DFT results

We ran PBEsol on CuZn2AlS4 (I-4) and found that its bulk elastic modulus is 85 GPa.
When NaICl6 (R-3) is calculated with r2SCAN, the reciprocal of the direction-averaged inverse hole effective mass is 4.007 m_0, the modulus of rigidity (Hill average) is 6.80 GPa, the VRH-averaged elastic modulus E is 17.33 GPa, the elastic modulus C11 is 21.37 GPa and the elastic modulus C12 is 6.77 GPa.
When chalcopyrite AgInSe2 (ε_biax = +1% in the (110) plane) is calculated with r2SCAN (remark: without LO-TO splitting), the ω_max(Γ) is 204 cm-1. Experiment gives unstrained AgInSe2 (I-42d) a highest zone-centre phonon of 219 cm⁻¹ (single crystal, polarised far-infrared reflectivity at room temperature).
When NaYIn2Br6 (R3) is calculated with r2SCAN+rVV10, the computed Eg is 3.5 eV.